Calculated properties

Crystal  Space group  System  Functional  Remark  Calculated band gap [eV]  experimental value
In3Al5PAs7  Pm  -  PBEsol  -  1.0  -
cubic GeTe  Fm$\bar{3}$m  -  HSE06  -  0.4  GeTe (R3m): optical gap 0.8 eV (crystalline, approximate absorption edge, probably Burstein-shifted above the true gap)
GaGeBi$_2$  Fm$\bar{3}$m  -  LAK  -  0.0  -
C56H62Sn2  P-1  -  SCAN+rVV10  -  1.4  -
LiGaGeSe4  I-4  -  r²SCANh  -  2.8  -
Cs3RbRhO4  Cm  -  HSE06  -  2.4  -
CoAuAl  F$\bar{4}$3m  -  r2SCAN  not the ground state  0.0  -
Sc$_4$BiSe$_3$  Pmmm  -  LAK  -  0.0  -
ScO$_2$  C2/m  +2.4% biaxial (001) strain at constant perpendicular cell length  r2SCAN  -  3.8  -
Lu5CSe4  I4  on the lattice of La5CSe4  HSE06  -  0.0  -
W2MoCo2Ni7  C2/m  -1.5% biaxial strain in the (010) plane  HSE12s  -  0.0  -
CoPt3Ni4  C2/m  -  PBEsol  -  0.0  -
IrCoRhAl$_4$  Amm2  -  r2SCAN  -  0.0  -
spinel CuRh$_2$S$_4$  Fd$\bar{3}$m  -  HSE06  -  0.0  band gap 0 eV (a metal, no gap)
Sc$_2$Y$_2$GaN$_5$  R$\bar{3}$m  constrained to the Sc$_2$In$_2$GaN$_5$ lattice  PBEsol0  -  1.8  -
hP12-WB$_2$  P6$_3$/mmc  -  LDA (VWN)  -  0.0  band gap 0 eV (metallic, no gap)